DFT results

compound; symmetry; case; experiment; theory; calculated band gap [eV]
(100)-oriented TiAl3-type TaPd3 surface; -; d_slab = 7.9 Å; -; DFT-PBE; 0.00
(11-20)-oriented trigonal Cd3S2Te surface; P-3m1; d_slab = 6.0 Å; -; DFT (r2SCAN); 0.00
tetragonal GaAl4AsP4; I-4; -; -; PBE+D3(BJ); 1.65
VTaAs2Br2; -; sheet; -; optB86b-vdW; 0.00
zincospiroffite (Zn2Te3O8); -; (001) surface, d_slab = 5.8 Å; bulk Zn2Te3O8 (C2/c): band gap 3.75 eV (single crystal, optical absorption); DFT-PBE; 3.27
(100)-oriented orthorhombic ordered GaP0.5As0.5 surface; Pmn21; d_slab = 5.9 Å; bulk GaP0.5As0.5 (alloy, F-43m): band gap 2.05 eV; revPBE+D3; 0.35
orthorhombic Rh2CdPb2Ge; Fmm2; -; -; DFT-PBE; 0.00
SnGe; F-43m; (110) surface, 4.4 Å film, hydrogen-capped; -; AM05; 1.57
monoclinic Ag2CO3 (silver(I) carbonate); P21/m; (001) surface, d_slab = 9.8 Å; Ag2CO3 (P21/m): optical gap 2.36 eV (from a Tauc plot for an indirect gap, at an unstated temperature, by diffuse reflectance, on a powder); DFT-PBE; 1.10
monoclinic ordered In0.75Ga0.25S; Cm; sheet, 1L; -; HSE06@PBE; 2.63
MgZnO2; R3m; -; MgZnO2 (alloy, P63mc): band gap 4.5 eV (film); HSE06@PBE; 3.46
WMo3Se8; Pmm2; -; -; HSEsol; 1.34
orthorhombic TiMoSi2; Pmn21; -; -; WC; 0.00
tetragonal ordered Sn0.5Ge0.5O2; I-4m2; -; -; HSE06@PBE; 2.66
monoclinic ordered Mo0.5W0.5S2; C2/m; sheet, layer count 3; Mo0.5W0.5S2 (alloy, P63/mmc): optical gap 1.87 eV (1 layer, reflectance contrast at room temperature); hybrid DFT (HSE06); 1.57
(111)-oriented vacancy-ordered double perovskite cesium hexaiodostannate surface; -; d_slab = 20.9 Å; -; HSE06@PBE; 1.11
(010)-oriented monoclinic B3AlP2As2 surface; Cm; d_slab = 8.5 Å; -; DFT-PBEsol; 0.37
(11-20)-oriented rhombohedral RbO3Cl surface; R3m; d_slab = 9.1 Å; -; HSE06@PBE; 6.54
monoclinic ordered Cd0.5Zn0.5Cl2; C2/m; sheet, layer count 2; -; HSE06@PBE; 5.22
claudetite (arsenic(III) oxide); -; -; band gap 4.0 eV (monoclinic); HSE06@PBE; 4.95
(010)-oriented monoclinic In2Ga3As4Sb surface; Cm; d_slab = 8.4 Å; -; DFT-PBEsol; 0.94
cubic BaTiO3; Pm-3m; -; band gap 3.41 eV (thermal gap from high-temperature equilibrium conductivity (above 600 C), conductivity minimum vs PO2); LAK; 2.33
3R-MoSSe; R3m; -; MoSSe (P3m1): band gap 1.96 eV (film, 1 layer, 13 K, scanning tunnelling spectroscopy); hybrid DFT (HSE06); 1.20
(010)-oriented ferroelectric sodium nitrite surface; -; d_slab = 8.1 Å; bulk NaNO2 (Imm2): optical gap 3.22 eV (77 K, optical absorption onset); HSE06@PBE; 3.74
(11-20)-oriented hexagonal FePtNi2 surface; P-6m2; d_slab = 6.6 Å; -; DFT-PBE; 0.00
L1₁-ordered PtCu; -; -; -; AM05; 0.00
SnGeSi4O12; C2; -; -; PBE+D3; 3.71
ZrTiS6; Pm; -; -; GW (G0W0@PBE); 1.48
Nb2CN; Pmmn; -; -; DFT-PBE; 0.00
Zr3N2; C2/m; -; -; rSCAN; 0.00
(110)-oriented B1 zinc(II) oxide surface; -; d_slab = 6.0 Å; bulk ZnO (phase not stated): band gap 3.2 eV (near room temperature); DFT (r2SCAN); 0.46
alpha-GeSe; Pnma; sheet, 1 layer; GeSe (Pnma): band gap 1.26 eV (nanostructure, 4 layers, diffuse reflectance); SCAN; 1.25